Simulation summary

With PBEsol, we obtain for beta-SrGeP2O8 (under uniaxial strain of -1% in the [010] direction) a computed E_g^dir of 4.492 eV. With PBEsol, we obtain for MgO [Fm-3m] (+0.75% uniaxial strain along [111]) a computed E_g^dir of 4.561 eV. In experiments on unstrained MgO (Fm-3m), the band gap is 7.8 eV. Calculations on In2PAs [P3m1] (-1.2% biaxial strain in the (0001) plane) with r²SCAN yield a computed E_g^dir of 0.521 eV. Calculations on ordered Hg0.5Zn0.5O [R3m] with r2SCAN0 yield a computed E_g^dir of 0.855 eV.